| Formula | Space group | Case | Functional | Remark | Result | observed |
|---|---|---|---|---|---|---|
| wurtzite aluminum phosphide | #186 | - | PBEsol | - | εs 10.6 | AlP (F-43m): static permittivity = 9.8 (300 K) |
| Cs4SnTeS3 | #44 | Cm ordered phase, 33% dissimilar pairs | HSEsol | - | computed E_gap 2.71 eV | - |
| CdZnS2 | R3m | - | PBEsol | - | theoretical density 4.602 g/cm3; mean nearest-neighbour distance 2.369 Å; lattice parameter along the a axis 3.936 Å; length of lattice vector c 19.52 Å; mean S-site bond distance (CN = 4) 2.423 Å | - |
| Ti7NiSi8 | #8 | (001) biaxial strain, ε = -1.5% | PBE | - | maximum distance from Si to its first-shell neighbors 3.110 Å; out-of-plane strain normal to (001) 1.976 % | - |
| FeCo3 | #187 | - | PBE | - | mean atomic volume 11.1 Å^3/atom | - |
| CoGe2 | I4/mmm | - | r2SCAN | - | DOS near EF (about ±0.2 eV) 0.526 states/eV per atom; average Fermi velocity 5.292 10⁵ m/s | - |
| In3AlGa2As6 | #157 | - | PBE | - | formation energy per atom -0.28 eV atom⁻¹ | - |
| rutile germania | #136 | (001) biaxial strain, ε = -1% | r2SCAN | - | computed Eg^dir 2.455 eV | unstrained GeO2 (rutile, P42/mnm): band gap = 4.68 eV |
| CsCuO2 | Cmcm | +1.5% biaxial strain in the (001) plane | PBEsol | doubtful | εs 7.6 | - |
| Al3BiAsSb | #156 | - | PET-OMat-S (machine-learned potential) | - | C44 25.72 GPa; Poisson's ratio νH in the Hill approximation 0.256; longitudinal wave velocity of the polycrystalline aggregate 4.306 km/s; polycrystalline transverse sound velocity 2.466 km/s; Debye temperature ΘD from the average sound velocity 265.7 K | - |
| W2SSeTe2 | P3m1 | +3% biaxial strain in the (0001) plane | r²SCAN+D3(BJ) | - | mean atomic volume 23.2 Å^3/atom | - |
| Li3Ni3TeO8 | #166 | (0001) biaxial strain, ε = -0.8% | PBEsol | - | net spin moment 0.33 μB per atom | - |
| BaSrPCl | #123 | - | r2SCAN | - | mean atomic volume 31.7 Å^3/atom | - |
| LuCrB3C | #55 | - | PBE | - | lattice parameter along the a axis 5.730 Å; unit-cell parameter b 10.83 Å; length of lattice vector c 3.491 Å | - |
| titanium orthosilicate | #65 | - | LDA | - | hole effective mass (harmonic mean over directions) 1.806 m0 | - |
| yttrium orthoaluminate | #167 | +1.5% [0001] uniaxial strain | PBE | - | mean atomic volume 10.5 Å^3/atom | unstrained YAlO3 (P63/mmc): volume = 12.34 Å³/atom (diffraction) |
| SnGeTe2 | R-3m | +1.6% biaxial strain in the (0001) plane | PBEsol | doubtful: the gap is so narrow that the bands may be crossed or inverted | computed Eg^dir 0.227 eV | - |
| InBeP | #129 | lattice fixed to that of LiBeP | PBE | - | mean nearest-neighbour distance 2.306 Å; mean In-site bond distance (CN = 9) 2.804 Å | - |
| CrMnV2O8 | #12 | (001) biaxial strain, ε = +0.5% | MACE-MPA-0 (machine-learned potential) | - | mean atomic volume 12.7 Å^3/atom | - |
| HgPb2TeO6 | #225 | - | r2SCAN | - | computed E_gap 0.75 eV | - |
| Cs2BaPbBr6 | #123 | - | HSE06@PBE | - | computed E_gap 3.09 eV | - |
| rhombohedral germanium selenide | #160 | - | PBEsol | - | C33 54.31 GPa; C44 37.59 GPa; Poisson's ratio νH in the Hill approximation 0.222; longitudinal wave velocity of the polycrystalline aggregate 4.015 km/s; polycrystalline transverse sound velocity 2.401 km/s; Debye temperature ΘD from the average sound velocity 279.7 K | - |
| ordered In0.5Ga0.5AlO3 | #146 | - | HSE06@PBE | - | computed E_gap 4.91 eV | - |
| magnesium hydride | #205 | - | PBEsol | - | computed E_gap 2.45 eV | - |
| FeNi9 | #187 | - | EAM (force field) | - | shear modulus (VRH average) 67.22 GPa; aggregate Young's modulus Y (VRH) 175.7 GPa; C11 284.3 GPa; C12 139.6 GPa; C13 72.47 GPa; C33 246.4 GPa | - |
| Cr9FeB6 | #87 | - | PBE | - | largest atomic spin magnetic moment 1.020 Bohr magnetons | - |
| CuGe2 | #140 | initial space group Fmmm, No. 69 | PBEsol | - | lattice parameter along the a axis 6.122 Å; length of lattice vector c 5.029 Å; theoretical density 7.358 g/cm3; mean nearest-neighbour distance 2.594 Å; shortest interatomic distance involving Cu 2.515 Å | - |
| PbTi2ZrO6 | #155 | - | PBE | - | lattice parameter along the a axis 5.618 Å; length of lattice vector c 13.31 Å; theoretical density 6.709 g/cm3; mean nearest-neighbour distance 2.049 Å | - |
| VPtSi | F-43m | - | PBE | - | net spin moment 0.33 μB per atom | - |
| BVO4 | #82 | - | r2SCAN | - | length of lattice vector c 7.242 Å; theoretical density 2.465 g/cm3; mean nearest-neighbour distance 1.503 Å; d_min(V–first shell) 1.707 Å; maximum distance from V to its first-shell neighbors 1.707 Å | - |
| MgZnSSe | R3m | - | RPBE | - | C33 91.73 GPa; C44 16.03 GPa | - |
| beta-silicon nitride | #176 | +2.4% [11-20] uniaxial strain | GFN1-xTB (tight binding) | - | mean atomic volume 11.4 Å^3/atom | unstrained Si3N4 (P63/m): volume = 10.40 Å³/atom (295 K, diffraction) |